According to hybrid DFT (HSE06), pseudowollastonite-type SrGeO3 (C2/c) has a theoretical E$_{g}$ (direct) of 5.34 eV and a theoretical electronic band gap E$_{g}$ with SOC included of 5.29 eV. As measured, it has a band gap of 5.2 eV (optical transmission). As measured, SrGeO3 (cubic perovskite, Pm-3m) has a smallest direct gap of 3.5 eV.
According to r2SCAN+U, rhombohedral Pb$_{2}$ZnNiO$_{6}$ (R3) has a theoretical E$_{g}$ (direct) of 0.30 eV.
At the hybrid DFT (HSE06) level, tetragonal BeZnSn$_{2}$As$_{4}$ (I$\bar{4}$) shows a theoretical E$_{g}$ (direct) of 1.15 eV and a theoretical electronic band gap E$_{g}$ with SOC included of 1.03 eV.
At the hybrid DFT (HSE06) level, Ag2MgSiSe4 (I-42m) shows a theoretical E$_{g}$ (direct) of 1.86 eV and a theoretical electronic band gap E$_{g}$ with SOC included of 1.78 eV.
According to hybrid DFT (HSE06), SrCaNCl (P21/m) has a theoretical E$_{g}$ (direct) of 3.15 eV.
At the hybrid DFT (HSE06) level, monoclinic Bi$_{5}$InO$_{6}$(NO$_{3}$)$_{4}$F$_{2}$ (P2) shows a theoretical E$_{g}$ (direct) of 4.05 eV and a theoretical electronic band gap E$_{g}$ with SOC included of 3.29 eV.
At the hybrid DFT (HSE06) level, Ba2Sr2O(O2)3 (Pmma) shows a theoretical E$_{g}$ (direct) of 4.63 eV.
According to hybrid DFT (HSE06), orthorhombic MgZnSiO$_{4}$ (Pnma) has a theoretical E$_{g}$ (direct) of 5.61 eV.
According to hybrid DFT (HSE06), cubic BaTiO3 (Pm-3m) has a theoretical E$_{g}$ (direct) of 3.30 eV and a theoretical electronic band gap E$_{g}$ with SOC included of 3.20 eV. When it is measured, the band gap is 3.41 eV (thermal gap from high-temperature equilibrium conductivity (above 600 C), conductivity minimum vs PO2).
According to hybrid DFT (HSE06), In4N3F3 (I213) has a theoretical E$_{g}$ (direct) of 1.59 eV, a theoretical electronic band gap E$_{g}$ with SOC included of 1.59 eV, a ρ$_{calc}$ of 6.60 g cm⁻³ and a ΔE vs. competing phases of 116 meV/atom.
At the DFT (r2SCAN) level, orthorhombic AlSi$_{2}$C$_{2}$N (Pmn2$_{1}$) shows a theoretical E$_{g}$ (direct) of 1.95 eV.
According to hybrid DFT (HSE06), trigonal ZnHfN$_{2}$ (P3m1) has a theoretical E$_{g}$ (direct) of 3.78 eV and a theoretical electronic band gap E$_{g}$ with SOC included of 3.31 eV.
According to hybrid DFT (HSE06), monoclinic BaHfN$_{2}$ (P2$_{1}$/c) has a theoretical E$_{g}$ (direct) of 2.67 eV and a theoretical electronic band gap E$_{g}$ with SOC included of 2.58 eV. As measured, BaHfN2 (P4/nmm) has a smallest direct gap of 2.18 eV (298 K, diffuse reflectance) and a band gap of 2.17 eV (polycrystal, optical absorption edge).
According to r2SCAN+U+rVV10, CuNO3 (R-3c) has a theoretical E$_{g}$ (direct) of 1.16 eV.
At the hybrid DFT (HSE06) level, cubic Gd$_{3}$TiO$_{6}$ (Ia$\bar{3}$) shows a theoretical E$_{g}$ (direct) of 2.24 eV and a theoretical electronic band gap E$_{g}$ with SOC included of 2.04 eV.
According to HSE06+D3, triclinic NbS$_{3}$ has a theoretical E$_{g}$ (direct) of 1.30 eV, a theoretical electronic band gap E$_{g}$ with SOC included of 0.97 eV, a ρ$_{calc}$ of 4.36 g cm⁻³ and a ΔE vs. competing phases of -44 meV/atom. As measured, it has a band gap of 1.0 eV (photoconduction edge) and a density of 4.143 g/cm³ (distorted ZrSe3 type). As measured, NbS3 (type II, P21/m) has a band gap of 0.38 eV (Peierls (CDW) gap 2Δ, below the Peierls transition, resistivity).
According to hybrid DFT (HSE06), CsNdTe2 (Fd-3m) (remark: 4f levels left out) has a theoretical E$_{g}$ (direct) of 1.66 eV and a theoretical electronic band gap E$_{g}$ with SOC included of 1.41 eV.
According to hybrid DFT (HSE06), cubic K$_{2}$CaOsO$_{6}$ (Fm$\bar{3}$m) has a theoretical E$_{g}$ (direct) of 2.09 eV.
According to DFT (r2SCAN), InF3 (R-3c) has a theoretical E$_{g}$ (direct) of 5.18 eV. When it is measured, the band gap is 8.2 eV.
According to hybrid DFT (HSE06), Al2OSe2 (R-3m) has a theoretical E$_{g}$ (direct) of 4.29 eV and a theoretical electronic band gap E$_{g}$ with SOC included of 4.15 eV.
At the HSE06+D3 level, orthorhombic Hg$_{2}$CdSeS$_{2}$ (Cmc2$_{1}$) shows a theoretical E$_{g}$ (direct) of 0.88 eV, a theoretical electronic band gap E$_{g}$ with SOC included of 0.84 eV, a ρ$_{calc}$ of 7.04 g cm⁻³ and a ΔE vs. competing phases of 23 meV/atom.
At the hybrid DFT (HSE06) level, orthorhombic Li$_{3}$GaGeSe$_{5}$ (Pna2$_{1}$) shows a theoretical E$_{g}$ (direct) of 3.02 eV and a theoretical electronic band gap E$_{g}$ with SOC included of 2.75 eV.
At the hybrid DFT (HSE06) level, tetragonal YNbO$_{4}$ (I4$_{1}$/amd) shows a theoretical E$_{g}$ (direct) of 5.68 eV. As measured, YNbO4 (monoclinic fergusonite, C2/c) has a band gap of 4.55 eV (powder, UV-vis diffuse reflectance).
According to hybrid DFT (HSE06), orthorhombic LiPbF$_{3}$ (Pnma) has a theoretical E$_{g}$ (direct) of 5.51 eV, a ρ$_{calc}$ of 7.13 g cm⁻³ and a ΔE vs. competing phases of 31 meV/atom.